orthorhombic Cu2GeSe3, -0.5% biaxial strain in the (010) plane; HSE12s; strain energy: 0.417 meV atom⁻¹; average in-plane stress (tensile positive): -0.600 GPa
Pb2SnSTeSe [Imm2]; PBEsol (remark: doubtful: it relaxed to a cell whose proportions differ from the given one's by over 8%); lowest optical phonon frequency at Γ (imaginary shown as negative): -45.92 1/cm
Ga4PAs2Sb [P-4m2]; HSE06; calculated energy band gap: 1.10 eV
ordered Hg0.25Mg0.75Te [Amm2, orthorhombic], +2% uniaxial strain along [001], other dimensions held; r2SCAN; mean nearest-neighbour distance: 2.822 Å; min. Hg–1NN distance: 2.863 Å; first-shell Hg bond distance (max.): 2.870 Å
ordered Sr0.5Ca0.5SnTe2 [P2/m, monoclinic]; PET-OMat-S (machine-learned potential); mean atomic volume: 34.6 Å³ per atom
B2 CoSi; PBEsol+DMFT; maximum long-time d-shell magnetic moment in the paramagnetic phase: 0.262 μB; max. instantaneous d moment: 1.314 μB; quasiparticle mass enhancement: 1.443
Mg2SrWO6 [C2/m]; LDA (remark: without LO-TO splitting); highest optical phonon frequency at Γ: 867 1/cm
ordered Sn0.25Si0.375Ge0.375 [Pm, monoclinic]; PBEsol; electronic density of states near the Fermi level (within about 0.4 eV): 0.076 states/eV per atom; arithmetic mean of the Voigt and Reuss shear moduli: 41.64 GPa; E_VRH: 103.1 GPa; maximum zone-centre phonon frequency ω_max of the modelled cell: 375.0 1/cm; formation energy referenced to the R3m phases of SnGe3 and SnSi3: 19.39 meV atom⁻¹; ν (Hill average): 0.238
α-O2Te, +2.4% uniaxial strain along [100], other dimensions held; r2SCAN+rVV10; strain energy: 1.528 meV atom⁻¹; applied uniaxial stress (σ > 0 for tension): 1.401 GPa
BrHHfTe [Cm, monoclinic]; rVV10; mean atomic volume: 21.3 Å³ per atom
ordered CaSn2Se2.5S0.5 [Cmmm, orthorhombic]; HSE06; formation energy referenced to the I4/mmm phases of CaSn2S3 and CaSn2Se3: -0.674 meV atom⁻¹
orthorhombic Br3CsPb, -1.6% uniaxial strain along [010]; PET-MAD-S 1.6 (machine-learned potential); strain energy: 0.601 meV atom⁻¹; applied uniaxial stress (σ > 0 for tension): -0.308 GPa
In2CF2 [P-3m1]; r2SCAN; enthalpy of formation: -1.00 eV/atom
AgBaGa3 [I4mm, tetragonal]; PBEsol; lowest optical phonon frequency at Γ (imaginary shown as negative): 66.74 1/cm
AgF6Fr2Ga [Fm-3m, cubic]; PET-MAD-S 1.6 (machine-learned potential) (remark: without LO-TO splitting); highest optical phonon frequency at Γ: 466 1/cm
ordered SnS1.5Te0.5 [C2/m, monoclinic]; rVV10; maximum zone-centre phonon frequency ω_max of the modelled cell: 278.2 1/cm
SnSb2Te4 [R-3m], -2.4% biaxial strain in the (0001) plane; r2SCAN+rVV10; lowest optical phonon frequency at Γ (imaginary shown as negative): 33.95 1/cm
B2CoNi [Amm2, orthorhombic], at 4 GPa; PBEsol; electronic density of states near the Fermi level (within about 0.2 eV): 0.503 states/eV per atom; avg. Fermi velocity vF: 3.346 10⁵ m/s; Drude plasma energy ħω_p averaged over directions: 4.943 eV; direction-averaged ρλ: 7.835 10⁻¹⁶ Ω m²
CaTe5Zn4 [I-4m2, tetragonal]; PBEsol (remark: without LO-TO splitting); highest optical phonon frequency at Γ: 244 1/cm
Fe2IrZn [P4/mmm, tetragonal]; PBEsol+SOC; net spin moment: 1.48 μB/atom
FeTaTe3 [P2_1/m, monoclinic]; r2SCAN; net spin moment: 0.46 μB/atom
Mg4RhZn [P4/mmm, tetragonal]; r2SCAN (remark: doubtful); Drude plasma energy ħω_p averaged over directions: 5.703 eV; Drude plasma energy ħω_p along the c axis: 5.575 eV
GaMoTa2 [P4/mmm, tetragonal]; optB88-vdW; electronic density of states near the Fermi level (within about 0.2 eV): 0.643 states/eV per atom
CuFePd2 [P4/mmm, tetragonal], -1.5% uniaxial strain along [001]; optPBE-vdW; mean atomic volume: 13.9 Å³ per atom
Zr3NbN2 [Amm2]; WC; electronic density of states near the Fermi level (within about 0.2 eV): 0.436 states/eV per atom
MgLaMn2Al [I-4m2]; optB88-vdW; mean atomic volume: 19.3 Å³ per atom
AgCuGeHgSe4 [I-4, tetragonal], -0.5% biaxial strain in the (100) plane; HISS; calculated lowest direct bandgap: 0.923 eV; strain energy: 0.301 meV atom⁻¹; average in-plane stress (tensile positive): -0.368 GPa
MnO [P6_3mc, hexagonal], on the lattice of CdO; HSE06; highest spin moment of any atom: 4.455 μB [lab value: unstrained MnO (rocksalt with rhombohedral distortion below the Neel temperature, Fm-3m): ordered moment 4.892 μB (for Mn)]
MgGa2SiN4 [I-42m]; PET-OMAD-S (machine-learned potential); mean atomic volume: 11.0 Å³ per atom
CoNiZn2 [P4/mmm, tetragonal]; HISS; mean atomic volume: 12.5 Å³ per atom
PPdY [P6_3/mmc, hexagonal], +3% biaxial strain in the (0001) plane, other dimensions held; r2SCAN (remark: doubtful: the average over energy may be far from the value at the Fermi level itself, and can even change the other way); electronic density of states near the Fermi level (within about 0.2 eV): 0.308 states/eV per atom
CaMg2Sb2O8 [P-3]; r2SCAN; mean atomic volume: 16.1 Å³ per atom